First-principles data

Compound  Space group  Case  Theory  Volume [Å³/atom]  observed
trigonal ordered InAs0.75Sb0.25  P3m1  -  GGA-PBE  31.3  -
Pt2Pd2GeSi3  Pm  -3.6% uniaxial strain along [100]  r²SCAN  15.1  -
trigonal KCaCrF6  P321  -  PBE+U  16.1  -
HfCoPdSi2  Cmme  -  GGA-PBEsol  14.1  -
orthorhombic AlBN2  Pmm2  -  r²SCAN+D3(BJ)  11.6  -
antiperovskite La3InN  -  under an applied pressure of 1 GPa  DFT-LDA  25.6  La3InN (Pm-3m) at ambient pressure: volume = 26.96 Å³/atom (diffraction)
trigonal SrMgCoF6  P-31c  -  PBE+U  14.5  -
Ga3AlO6  Cm  -1.5% biaxial strain in the (010) plane  GGA-PBEsol  10.1  -
monoclinic ordered Sn0.5Ge0.5  C2/m  biaxially strained by +0.75% in the (001) plane  optB86b-vdW  23.7  -
tetragonal tantalum nitride  I41md  -  r²SCAN  10.8  TaN (P6/mmm): volume = 11.28 Å³/atom (diffraction)
TiIrO4  Cmmm  +0.5% uniaxial strain along [001]  DFT-LDA  10.3  -
trigonal GeSSe  P3m1  -  SevenNet-l3i5+D3(BJ) (machine-learned potential)  20.3  -
ferroelectric orthorhombic hafnium oxide  -  -2.4% strain applied along the [010] axis  GGA-PBE  11.1  unstrained HfO2 (P21/c): volume = 11.53 Å³/atom (diffraction)
Ga4SnO8  C2/m  +3% biaxial strain in the (100) plane  GFN1-xTB (tight binding)  11.9  -
orthorhombic AlB7N8  Imm2  -  PBE+D3(BJ)  9.7  -
rhombohedral ordered Cd0.4Zn0.6S0.8Se0.2  R3m  under an applied pressure of 1.5 GPa  PET-MAD-S 1.6 (machine-learned potential)  21.9  -